formula & symmetry & method & volume [Å³ per atom] & observed \\
\hline
Zn$_2$Co$_9$Y & P4/mbm, #127 & r²SCAN & 13 & - \\
Ga$_4$Co$_2$Y$_3$ & C2/m, #12 & r²SCAN & 19 & - \\
Sc$_4$FeBr$_5$ & P4$_2$/nnm, #134 & r2SCAN+rVV10 & 24 & - \\
IrRh$_3$ & P4/mmm, #123 & r²SCAN & 14 & - \\
SnKCsF$_4$ & I4mm, #107 & r2SCAN+rVV10 & 22 & - \\
Y4Pd12Ga & Im-3m & r²SCAN & 17 & - \\
Tl$_3$NaF$_6$ & Fm$\bar{3}$m, #225 & r²SCAN & 17 & - \\
orthorhombic CsPuTaO6 (cesium plutonium tantalum oxide) & Imma & r2SCAN+U & 17 & - \\
AgHoS$_2$ & P4$_3$2$_1$2, #96 & r²SCAN & 22 & AgHoS2 (P21): volume = 21.78 Å³/atom (diffraction) \\
Tl$_3$BrCl$_2$ & Immm, #71 & r2SCAN+rVV10 & 33 & - \\
Zn$_2$La$_5$O$_2$ & Ima2, #46 & r2SCAN+rVV10 & 26 & - \\
IrLaF$_7$ & P2$_1$/c, #14 & r²SCAN & 16 & - \\
RhLi$_5$O$_5$ & C2/m, #12 & r²SCAN & 9 & - \\
tetragonal Sc2FeNiC (scandium iron nickel carbide) & P4/mmm & r²SCAN & 15 & - \\
BiLa$_3$N & Pm$\bar{3}$m, #221 & r2SCAN+rVV10 & 26 & - \\
Fe$_3$VSc$_2$ & P6$_3$/mmc, #194 & r²SCAN & 15 & - \\
Ga$_2$Au$_3$Ca & P6$_3$/mmc, #194 & r²SCAN & 19 & - \\
UPCl$_{10}$ & P$\bar{1}$, #2 & r2SCAN+rVV10 & 28 & - \\
CaH4C4O6 & C2221 & r²SCAN & 9 & volume = 9.19 Å³/atom (298 K, diffraction) \\
C$_{28}$H$_{18}$Cl$_6$Cu$_2$N$_2$O$_{16}$ & P$\bar{1}$, #2 & r2SCAN+rVV10 & 11 & - \\
Cu2InIrO6 & C2/c & r²SCAN & 12 & - \\
Ba2PbYbO6 & P-1 & r²SCAN & 16 & - \\
YZr2Ni & P4mm & r²SCAN & 22 & - \\
InTlRb$_2$F$_6$ & Fm$\bar{3}$m, #225 & r²SCAN & 20 & - \\
Mg5Bi2 & C2/c & r2SCAN+rVV10 & 25 & - \\
bixbyite Tm$_2$O$_3$ & - & r²SCAN & 14 & volume = 14.43 Å³/atom (diffraction) \\
NiMn$_3$Sc$_2$ & C2/m, #12 & r²SCAN & 16 & - \\
Au6Al2Ge & C2/m & r²SCAN & 18 & - \\
CdRbClF$_2$ & P4mm, #99 & r²SCAN & 23 & - \\
SnAuZr$_6$ & Pm$\bar{3}$, #200 & r²SCAN & 22 & - \\
In$_3$Nb$_2$Ti$_3$ & Immm, #71 & r²SCAN & 19 & - \\
In$_2$PbTl$_2$I$_6$ & C2/m, #12 & r2SCAN+rVV10 & 43 & - \\